First-principles data

ordered PrTe0.5S0.5 [R3m, #160] by r2SCAN+rVV10 (remark: only rough, in a semimetal) => intermediate-to-maximum principal plasma frequency ratio 1
K2ZnTe2 [Ibam] by Boltzmann equation in r2SCAN+rVV10 => Wigner coherence term as a fraction of the total lattice thermal conductivity at 300 K (r2SCAN, Boltzmann transport) 8.19 %, max/min LTC anisotropy at 300 K (DFT-r2SCAN + BTE) 2.14, minimum over directions of the lattice thermal conductivity κ$_{l}$ at 300 K from r2SCAN Boltzmann transport 0.76 W m⁻¹ K⁻¹, average phonon linewidth-to-frequency ratio at 300 K from the Boltzmann transport equation with r2SCAN 3.18 %, directionally averaged lattice thermal conductivity κ$_{L}$ at 300 K from the r2SCAN phonon BTE 1.12 W m⁻¹ K⁻¹, mean phonon thermal conductivity κ$_{ph}$ at 300 K and 20 nm grain size calculated using r2SCAN with van der Waals corrections 0.597 W m⁻¹ K⁻¹
Cu$_{2}$MgGeSe$_{4}$ [No. 121] by DD-RSH-CAM with spin-orbit coupling => calculated electronic band gap 1.61 eV
BeSiSb$_{2}$ [No. 122] by hybrid DFT (HSE06) => calculated electronic band gap 0.92 eV
HgTeO3 [P-1], gap: HSE06, wavelength: 589, thickness: 500 by DFT (r2SCAN) => calculated Kane energy at the minimum direct band gap 0.01 eV
MnVO4 [Imma] by DFT (r2SCAN) => modulus of rigidity (G) 76 GPa, E-modulus 189 GPa
V-phase Sc$_{2}$AlSi$_{2}$ by DFT (r2SCAN) => intermediate-to-maximum principal plasma frequency ratio 0.97, flat-surface absorptance averaged over the solar spectrum 47 %, visible light transmittance of a film 10 nm thick 17.8 %, −ε′/ε″ (555 nm) 0.00, power reflection coefficient at 555 nm 53 %, difference in %R between polarizations (λ = 555 nm) 8 points
Ga3AlN4 [Pmn21], temperature: 300, mass of: Al, mass: 69.7 by Boltzmann equation in r2SCAN, with Al's mass set to 69.7 => average lattice thermal conductivity at 300 K (BTE, r2SCAN) with the atomic mass of one element changed 200.29 W m⁻¹ K⁻¹, lattice thermal conductivity along the most conductive direction at 300 K (BTE, r2SCAN, atomic mass of one element changed) 203.28 W m⁻¹ K⁻¹, κ$_{lat}$ along the lowest-conductivity axis (T = 300 K, BTE, r²SCAN, mass of one atomic species changed) 197.02 W m⁻¹ K⁻¹, ratio of maximum to minimum directional lattice thermal conductivity at 300 K from the Boltzmann transport equation with r2SCAN and an altered atomic mass for one element 1.03, mean phonon thermal conductivity of the isotopically pure crystal at 300 K from the Boltzmann transport equation in r2SCAN, with the mass of one element altered 250.63 W m⁻¹ K⁻¹, r²SCAN BTE mode-averaged phonon linewidth normalized by frequency at 300 K with mass substitution on one element 0.20 %
FeSi$_{3}$ [No. 11], (10$\bar{1}$) slab, ISPIN = 1 by DFT (r2SCAN) => E$_{surf}$ 1.59 J/m²
Si by DFT (r2SCAN) => mean atomic volume 20.2 Å3/atom [lab value: volume = 20.02 Å³/atom (298 K, diffraction)]
Ho$_{3}$GeSe$_{2}$ [No. 71] by DFT (r2SCAN) => ρ 8.38 g/cm³, energy relative to competing phases -18 meV per atom, DOS at E$_{F}$ 0.26 per eV per atom
La4Te7 [P-42m] by r2SCAN+rVV10 => ρ 6.50 g/cm³, energy relative to competing phases 14 meV per atom